Calculated properties

PBE run on (010)-oriented HfVO4 surface in Pc, no. 7, t_film = 14.8 Å finished: total magnetic moment per atom = 0.17 μ_B/atom
PBE+D3(BJ) run on CeLaTeI2 in R3m, no. 160, freestanding sheet, number of layers: 2 finished: total magnetic moment per atom = 0.25 μ_B/atom
PBE run on (110)-oriented CoNi3B2 surface in Fmm2, no. 42, t_film = 5.4 Å finished: total magnetic moment per atom = 0.15 μ_B/atom
r²SCAN run on MnNbSi2 in P2_1, no. 4 finished: total magnetic moment per atom = 0.54 μ_B/atom
RPBE run on (110)-oriented monoclinic Cr3Se4 surface in C2/m, no. 12, t_film = 10.5 Å finished: total magnetic moment per atom = 1.43 μ_B/atom
PBE+U run on V2MnGaO6 in R3 finished: total magnetic moment per atom = 0.80 μ_B/atom
PBEsol run on CrZnTe2 in R-3m, (11-20) surface, 3.9 Å film (remark: not the ground state) finished: total magnetic moment per atom = 1.00 μ_B/atom
PBEsol run on (311)-oriented fcc nickel surface, t_film = 9.4 Å finished: total magnetic moment per atom = 0.66 μ_B/atom
PBE run on (010)-oriented Fe3CoPtNi surface in Amm2, no. 38, t_film = 5.6 Å finished: total magnetic moment per atom = 1.94 μ_B/atom
PBE run on (11-20)-oriented NiFe surface in P-6m2, no. 187, t_film = 7.4 Å finished: total magnetic moment per atom = 1.72 μ_B/atom
r²SCAN run on Na2CoRuO4 in C2/m finished: total magnetic moment per atom = 0.62 μ_B/atom
PBEsol run on manganese disulphide (MnS2) in Pa-3, no. 205 finished: total magnetic moment per atom = 0.33 μ_B/atom
vdW-DF2 run on Cu2Sb-type manganese aluminum germanide in P4/nmm, no. 129 finished: total magnetic moment per atom = 0.66 μ_B/atom [observed: saturation moment per atom = 0.567 μB (Cu2Sb type)]
PBE run on lithium manganese arsenate (LiMnAsO4) in I-4, no. 82, (100) facet, t_film = 7.5 Å finished: total magnetic moment per atom = 0.71 μ_B/atom
r²SCAN run on (11-20)-oriented O3-type sodium thiochromite surface in R-3m, no. 166, t_film = 3.5 Å finished: total magnetic moment per atom = 0.75 μ_B/atom
PBEsol run on FeCoNi in I4mm, (100) surface, 6.1 Å film finished: total magnetic moment per atom = 1.72 μ_B/atom
RPBE run on chromium difluoride (CrF2) in P2_1/c, no. 14, (001) facet, t_film = 11.8 Å finished: total magnetic moment per atom = 1.33 μ_B/atom
LDA run on (100)-oriented rutile chromium(IV) oxide surface, t_film = 6.6 Å finished: total magnetic moment per atom = 0.67 μ_B/atom
PBE run on Bi2FeRuO6 in R3, no. 146 finished: total magnetic moment per atom = 0.48 μ_B/atom
PBE run on Ni3Fe, (111) film, about 8 Å thick, with Pt for the outermost Ni (remark: doubtful) finished: total magnetic moment per atom = 1.08 μ_B/atom
PBE run on (110)-oriented Co2PdNi surface in Pmmm, no. 47, t_film = 6.2 Å finished: total magnetic moment per atom = 1.20 μ_B/atom
PBE run on CoCu2 in I4/mmm, no. 139 finished: total magnetic moment per atom = 0.55 μ_B/atom
LDA run on (100)-oriented ordered MnSi0.5Ge0.5 surface in P2_1, no. 4, t_film = 9.2 Å finished: total magnetic moment per atom = 0.79 μ_B/atom
PBEsol run on lithium iron arsenide (LiFeAs) in P4/nmm, no. 129 finished: total magnetic moment per atom = 0.11 μ_B/atom
PBEsol run on (11-20)-oriented ordered CeP0.5As0.5 surface in R-3m, no. 166, t_film = 4.1 Å finished: total magnetic moment per atom = 0.47 μ_B/atom
PBE run on (100)-oriented TiFeSb4 surface in I422, no. 97, t_film = 6.6 Å finished: total magnetic moment per atom = 0.27 μ_B/atom
LDA run on (100)-oriented RuCoSi2 surface in P2_1, no. 4, t_film = 9.2 Å finished: total magnetic moment per atom = 0.00 μ_B/atom
PBEsol run on (010)-oriented marcasite-type chromium diantimonide surface, t_film = 6.9 Å (remark: not the ground state) finished: total magnetic moment per atom = 1.19 μ_B/atom
rSCAN run on Co4NiCu in Cm finished: total magnetic moment per atom = 1.30 μ_B/atom
PBEsol run on (10-10)-oriented NiPt surface in R-3m, no. 166, t_film = 3.9 Å finished: total magnetic moment per atom = 0.49 μ_B/atom
PBEsol run on (0001)-oriented CoNi2 surface in P-3m1, no. 164, t_film = 12.0 Å finished: total magnetic moment per atom = 1.01 μ_B/atom
LDA run on B20 manganese silicide in P2_13, no. 198 finished: total magnetic moment per atom = 0.40 μ_B/atom [observed: net moment = 0.2 μB/atom (at 5 K, from the saturated magnetisation, on a single crystal)]